Calculated properties

1. Ir2PtNiSi4 in Pm: LAK cell volume per atom 14.2 Å3/atom
2. alpha-cristobalite-like CO2 in P41212, at 4 GPa: GGA-PBEsol cell volume per atom 7.3 Å3/atom; vs expt.: CO2 (Pa-3) at ambient pressure: volume 14.82 Å³/atom (150 K, diffraction)
3. ordered Sn0.5Si0.5O2 in Cmmm, under biaxial strain of -1% in the (001) plane: PET-OMat-S (machine-learned potential) cell volume per atom 10.1 Å3/atom
4. zinc-blende GaSb in F-43m, -2.4% uniaxial strain along [001]: DFT-LDA cell volume per atom 27.5 Å3/atom
5. Mg2HfO4 in Imma: PET-MAD-S 1.6 (machine-learned potential) cell volume per atom 11.7 Å3/atom
6. GeSiN2O in Cm, uniaxial strain ε = +2% along [010]: MACE-MPA-0 (machine-learned potential) cell volume per atom 13.3 Å3/atom
7. LiTl2InF6 in Fm-3m: GGA-PBE cell volume per atom 15.8 Å3/atom
8. In3GaP3As in Amm2: r²SCAN cell volume per atom 25.0 Å3/atom
9. BaSrTi2O6 in Fm-3m: GGA-PBEsol cell volume per atom 12.4 Å3/atom
10. CoAg in R-3m, spins ferromagnetic: WC cell volume per atom 13.9 Å3/atom
11. Co3NiAl4 in R3, uniaxial strain ε = -1% along [11-20]: CHGNet 0.3.0 (machine-learned potential) cell volume per atom 12.1 Å3/atom
12. Bi6TeSe5 in P3m1: PET-OMat-S+D3(BJ) (machine-learned potential) cell volume per atom 30.0 Å3/atom
13. β-LiPb in Pm-3m: GGA-PBEsol cell volume per atom 21.5 Å3/atom; vs expt.: volume 21.84 Å³/atom (diffraction)
14. ordered Ta0.25Nb0.75Co2 in R3m, under biaxial strain of +2% in the (0001) plane: PET-OMat-S (machine-learned potential) cell volume per atom 13.0 Å3/atom
15. beta-GaS in P63/mmc, under biaxial strain of +3% in the (0001) plane: PBEsol+D3(BJ) cell volume per atom 21.5 Å3/atom; vs expt.: unstrained GaS (P63/mmc): volume 21.57 Å³/atom (diffraction)
16. GdPt2AgZn2 in Imm2, under biaxial strain of -1.2% in the (001) plane: GGA-PBE cell volume per atom 17.4 Å3/atom